Calculated properties

Sn₃SiO₈ in #10
functional: BLYP
remark: doubtful: it includes the strain energy of another functional's geometry
formation energy: -1.74 eV per atom

MoSi2-type AlAu₂ in #139, (001)-oriented surface, 17.4 Å thick
functional: DFT-r2SCAN
calculated band gap: 0.00 eV
measured: bulk AlAu2 (phase not stated): band gap = 0 eV (metallic, no gap)

1T-SnSe₂, two-dimensional structure, thickness of 5 layers
functional: HSE06@PBE
electron affinity: 5.19 eV
measured: SnSe2 (P-3m1): electron affinity = 5.18 eV (n-type)

HfVMo2 in P2/m, Ta substituting for V, 12.5% Ta
functional: rev-vdW-DF2
density of states within about 0.4 eV of the Fermi level: 1.018 states/eV per atom

SnGeO₄ in #65
functional: DFT-r2SCAN
volume: 10.7 Å³ per atom

CaCdO₂ in #115, neutral interstitial Li atom (Liᵢ), 32 atoms per supercell
functional: revTPSS
calculated widest gap near the Fermi level: 1.311 eV
calculated gap between filled and empty levels: 0.000 eV
measured: undoped Cd0.5Ca0.5O (alloy, Fm-3m): optical gap = 2.83 eV

Ge₅Si in #146, neutral Si vacancy defect (v_Si) (site 2 of 2), Si-rich limit, 24-atom supercell
functional: PET-OMat-S (machine-learned potential)
formation energy: 2.39 eV

In5P2As3 in R3m
functional: DFT-PBEsol
formation energy: -0.19 eV per atom

β-Si₃N₄, (0001)-oriented surface, 7.3 Å thick
functional: PBE0@PBE
calculated smallest direct gap: 4.105 eV
measured: bulk Si3N4 (c (cubic), Fd-3m): band gap = 4.8 eV

AlInO₃ in #161
functional: DFT-PBEsol
mean electron effective mass: 0.28 electron masses

SiO2 in Pna21, neutral O vacancy (site 2 of 2), 24-atom cell
functional: vdW-DF-cx
calculated widest gap near the Fermi level: 5.839 eV
calculated gap between filled and empty levels: 5.839 eV
measured: undoped SiO2 (phase not stated): band gap = 9.0 eV (300 K)

Sn2GeSiO8 in P2/m
functional: MACE-MPA-0 (machine-learned potential)
bulk modulus: 204 GPa

CuPt-ordered GaInP₂ in #160, (11-20)-oriented surface, 4.1 Å thick
functional: DFT-PBEsol
calculated smallest direct gap: 2.052 eV
measured: bulk Ga0.5In0.5P (CuPt-ordered, R3m): band gap = 1.85 eV (298 K, ordered alloy, smallest gap observed)

NaRbF₂ in #123
functional: DFT (LDA)
calculated band gap: 4.50 eV

NiPb3P4 in I-42m, (100) surface, 14.8 Å film
functional: DFT-r2SCAN
calculated band gap: 0.00 eV

zinc-blende AlP, Al-site Mg (Mg_Al), 1 out of 16
functional: DFT-PBEsol
substitution energy: 1.27 eV

Si₇C₃Ge₄ in #44, Si-site Ga (Ga_Si) (site 6 of 7), Ga doping level: 7.14%
functional: GFN1-xTB (tight binding)
density of states within about 0.4 eV of the Fermi level: 0.117 states/eV per atom

CaCu5-type Cu₅La
functional: DFT-PBEsol
volume: 15.3 Å³ per atom

GeSi₁₃ in #160
functional: HSEsol
remark: doubtful: the k-points may have missed a band edge, or a crossing of bands
calculated widest gap near the Fermi level: 1.187 eV
calculated gap between filled and empty levels: 1.187 eV

Al₂AsSb in #160, neutral As vacancy defect (v_As), relative to the pure elements, supercell of 28 atoms
functional: PBE+D3(BJ)
remark: doubtful: it includes the strain energy of another functional's geometry
formation energy: 3.85 eV

Mo₂Nb₂Hf₂C₅ in #8
functional: DFT-PBE
density of states within about 0.4 eV of the Fermi level: 0.352 states/eV per atom

Al₂GaPAs₂ in #119, (100)-oriented surface, 8.0 Å thick
functional: HSE06@PBE
electron affinity: 3.87 eV

SnGe₃ in #160
functional: PBE+D3(BJ)
density of states within about 0.4 eV of the Fermi level: 0.078 states/eV per atom

wurtzite MgO in P63mc, (10-10) surface, 5.7 Å film
functional: DFT-r2SCAN
electron affinity: 2.27 eV
measured: MgO (Fm-3m): electron affinity = 0.85 eV

TeS₃ in #229, Te-site Se (Se_Te), 1 out of 8
functional: rSCAN
density of states within about 0.4 eV of the Fermi level: 0.536 states/eV per atom

AuSb2 in Pa-3, (001) surface, 13.3 Å film
functional: r2SCAN+rVV10
remark: doubtful: it includes the strain energy of another functional's geometry
surface energy: 0.58 J/m²

Ti₂ZrHfO₈ in #82
functional: DFT-r2SCAN
calculated band gap: 3.52 eV

Si in #12, (100)-oriented surface, H-passivated thin film, t = 10.4 Å
functional: HSE06@PBE
calculated smallest direct gap: 1.786 eV
measured: bulk Si (phase not stated): smallest direct gap = 3.4 eV (4.2 K, at Γ point)

VGaC₂ in #186
functional: DFT-PBEsol
hole mass (harmonic mean over directions): 0.748 m_e
shear modulus (Hill average): 56.68 GPa
Young's modulus (Hill average): 153.2 GPa
elastic constant C11: 290.8 GPa
elastic constant C12: 165.3 GPa

As2Se3 in C2/m
functional: PBE+D3(BJ)
lattice constant a: 13.21 Å
lattice constant b: 3.747 Å
lattice constant c: 9.258 Å
density: 5.639 g/cm³
mean distance to the nearest neighbour: 2.537 Å
β of the conventional cell: 96.08 °
measured: a = 13.37, b = 3.73, c = 9.31 Å (powder, diffraction, on the paper's own axes); As2Se3 (amorphous, glass): density = 4.64 g/cm³

Bi₂Te₂Se in #166, two-dimensional structure, thickness of 2 layers
functional: MS2
calculated smallest direct gap: 0.576 eV
measured: bulk Bi2Te2Se (kawazulite, rhombohedral tetradymite-type, R-3m): band gap = 0.3 eV (single crystal, 295 K, infrared reflectance with Kramers-Kronig analysis)

quartz-type GeO₂, (0001)-oriented surface, 7.7 Å thick
functional: DFT-HSE06
ionization potential: 9.55 eV